crystal, space group, system, method, remark, result, lab value
SrSi2-type BaSi₂, -, (001) in-plane biaxial strain of -1.2%, DFT-PBEsol, -, E_strained − E_unstrained 2.034 meV atom⁻¹; avg. in-plane stress (+ = tension) -1.092 GPa, -
La2Pd4Al3Si, P-4m2, +0.8% biaxial strain in the (100) plane, optB88-vdW, doubtful, density of states N(E) averaged over approximately E_F ± 0.2 eV 0.634 states/eV per atom, -
Mg₃BeN₂O, P4/mmm, -, LAK, -, atomic volume 10.2 Å³/atom, -
ordered WSe₀.₅Te₁.₅, Pm, -, DFT (LDA), -, density of states N(E) averaged over approximately E_F ± 0.2 eV 0.222 states/eV per atom, -
TiCo, Pm3̄m, -, DFT (r2SCAN), doubtful, magnetic moment per atom 0.44 μB per atom, -
PuNTe, P4/nmm, (001) in-plane biaxial strain of +1%, HSE12, -, magnetic moment per atom 1.17 μB per atom, -
SnHg₃S₄, Pmm2, -, DFT (r2SCAN), doubtful: it includes the strain energy of another functional's geometry, formation enthalpy -0.16 eV per atom, -
C₈H₄Cl₂O₂, C2/c, -, rVV10, -, formation enthalpy -0.21 eV per atom, -
cubic BaPbO₃, Pm3̄m, -, DFT-PBEsol, -, calculated density 8.287 g/cm^3; average nearest-neighbor distance ⟨d_NN⟩ 2.320 angstrom; lattice parameter along the a axis 4.285 angstrom; ⟨d⟩ from the Pb site to its 6 NNs 2.142 angstrom, "density 8.3 g/cm³ (perovskite), a = 4.273 Å (cubic perovskite)"
Sc₂FeCo₃, R3̄m, -, hybrid DFT (HSE06), -, magnetic moment per atom 0.86 μB per atom, -
ZnCd₂HgS₄, I4̄2m, -, PET-OMat-S (machine-learned potential), -, isotropic shear modulus μ (Hill approximation) 20.88 GPa; isotropic Young's modulus in the Voigt–Reuss–Hill (VRH) scheme 55.71 GPa; stiffness matrix element C11 72.18 GPa; stiffness matrix element C12 47.90 GPa; stiffness matrix element C13 47.70 GPa; stiffness matrix element C33 72.59 GPa, -
Ti₆MoSb₂, P6̄2m, -, DFT (r2SCAN), doubtful: it includes the strain energy of another functional's geometry, formation enthalpy -0.31 eV per atom, -
RbLiH₂Br₂Cl₂, C2, uniaxial [010] strain of +2.4%, DFT (LDA), -, average electron effective mass 0.39 m_0, -
C40 WSi₂, -, uniaxial [11̄00] strain of +1.6%, PET-MAD-S 1.6 (machine-learned potential), -, atomic volume 13.4 Å³/atom, unstrained WSi2 (I4/mmm): volume 13.48 Å³/atom (diffraction)
Hf₂Ti₄PtSb, Pm, -, PET-OMat-S (machine-learned potential), -, atomic volume 18.2 Å³/atom, -
Cu₂ZnGeS₄, Ama2, -, OFR2, -, density of states N(E) averaged over approximately E_F ± 0.4 eV 0.319 states/eV per atom, -